Calculated properties

In experiments on ZrO2 (Fm-3m), the volume is 10.99 Å³/atom (diffraction). DFT-PBEsol predicts that c-zirconium(IV) oxide has a volume of 10.8 Å³ per atom.

DFT-PBE gives the hafnium zirconium titanium nitride Hf2ZrTi2N5 [Imm2] ((100) in-plane biaxial strain of +1.6%) a volume of 11.3 Å³ per atom.

Experiment gives Ag3Mg (Pm-3m) a volume of 17.34 Å³/atom (diffraction). PET-OMat-S (machine-learned potential) gives L12 Ag3Mg [Pm-3m] a volume of 18.0 Å³ per atom.

SevenNet-l3i5 (machine-learned potential) gives LaYFe2O6 [P-3m1] (remark: not the ground state) a volume of 13.8 Å³ per atom.

DFT-PBEsol predicts that Ag2In intermetallic [P6_3/mmc] has a volume of 18.4 Å³ per atom.

SevenNet-l3i5 (machine-learned potential) predicts that the titanium niobium molybdenum nitride Ti2NbMoN4 [P3m1] has a volume of 10.5 Å³ per atom.

r2SCAN+rVV10 predicts that PdNi6Cu2Sn3 [P-3m1] (-3% biaxial strain in the (0001) plane) has a volume of 12.6 Å³ per atom.

In the lab, unstrained Hg (P21/c) shows a volume of 45.13 Å³/atom (diffraction). PET-MAD-S 1.6 (machine-learned potential) gives Hg (quicksilver) [P6/mmm] (-1.6% uniaxial deformation along [0001]) a volume of 27.0 Å³ per atom.